thortveitite-type Mn2V2O7, +3% biaxial strain in the (100) plane | B3LYP | net magnetic moment: 0.91 μB per atom
FeNi2Ge in P4/mmm, -1% biaxial strain in the (001) plane | r2SCAN meta-GGA (remark: not the ground state) | net magnetic moment: 0.79 μB per atom
Co5Pd in Amm2 | SCAN | net magnetic moment: 1.56 μB per atom
IrCoAl2 in P4/mmm, +2.4% uniaxial strain along [100] | r2SCAN meta-GGA | net magnetic moment: 0.09 μB per atom
Ti3Nb2Cr3N8 in Pm, +2.4% biaxial strain in the (010) plane | GGA-PBEsol | net magnetic moment: 0.40 μB per atom
Cr4CN3 in Cmmm | GGA-PBEsol | net magnetic moment: 0.79 μB per atom
TiNb3Co4 in P4/mmm, +1% biaxial strain in the (001) plane | DFT-LDA | net magnetic moment: 0.11 μB per atom
GdNi5 in P6/mmm, -3% uniaxial strain along [11-20] | GGA-PBEsol | net magnetic moment: 1.36 μB per atom [experimental value: unstrained GdNi5 (P6/mmm): saturation moment per atom 1.128 μB (polycrystal, 4.2 K, magnetization saturated at 9 T)]
CrNiAs in P-62m | GGA-PBE | net magnetic moment: 1.00 μB per atom [experimental value: net moment 0.37 μB/atom (at 4.2 K, from magnetisation, by an Arrott plot, on a polycrystal)]
LaYCo4Au4As4 in Pm, +1% uniaxial strain along [100] | GGA-PBEsol | net magnetic moment: 0.09 μB per atom
Ni3TeO6 in R3, +2% biaxial strain in the (0001) plane | GGA-PBE | net magnetic moment: 0.20 μB per atom
hcp Co in P63/mmc | WC | net magnetic moment: 1.59 μB per atom [experimental value: saturation moment per atom 1.7 μB (bulk)]
NiCoPt2 in Cmmm, -2% biaxial strain in the (010) plane | GGA-PBEsol | net magnetic moment: 0.80 μB per atom
Fe4C in Pm-3m, on the lattice of V4C | GGA-PBE | net magnetic moment: 2.04 μB per atom
Sb2RuFeO6 in R3 | GGA-PBEsol | net magnetic moment: 0.38 μB per atom
Hf2Ru2VN5 in I4/mmm | PW91 | net magnetic moment: 0.08 μB per atom
Fe3Sn2 in R-3m | GGA-PBEsol | net magnetic moment: 1.19 μB per atom [experimental value: net moment 1.18 μB/atom (roughly, at 5 K)]
pyrophanite (MnTiO3) in R-3 | GGA-PBEsol (remark: not the ground state) | net magnetic moment: 1.00 μB per atom
HfZr2VN4 in Pmm2, +2.4% uniaxial strain along [010], other dimensions held | GGA-PBE | net magnetic moment: 0.18 μB per atom
LiMnNi4O8 in I-4m2 | PBE+U | net magnetic moment: 0.57 μB per atom
Cr2Fe3O8 in Cmce | PBE+U | net magnetic moment: 0.77 μB per atom
spinel CuRh4FeS8 in F-43m | GGA-PBEsol | net magnetic moment: 0.27 μB per atom
Na2InCrO4 in C2/m, +1.5% biaxial strain in the (001) plane | PBE+U | net magnetic moment: 0.38 μB per atom
MnFe6Pt in Cmmm | PW91 | net magnetic moment: 2.26 μB per atom
LiCrO2 in C2/m | HSEsol | net magnetic moment: 0.00 μB per atom
rutile MnO2, +2% uniaxial strain along [001] | r2SCAN meta-GGA | net magnetic moment: 0.00 μB per atom
SrCaRu2O6 in I-42m | r2SCAN+D3(BJ) | net magnetic moment: 0.40 μB per atom
Fe2CoPt in Amm2 | AM05 | net magnetic moment: 1.87 μB per atom
RuPBr in P-6m2 | rVV10 | net magnetic moment: 0.63 μB per atom
TaNbMo2Ir4Si4 in Pm | GGA-PBEsol | net magnetic moment: 0.07 μB per atom
Nb5Mn5Si6 in P31m, at 4 GPa | GGA-PBE | net magnetic moment: 0.53 μB per atom
BaSrMgReO6 in F-43m | GGA-PBE | net magnetic moment: 0.10 μB per atom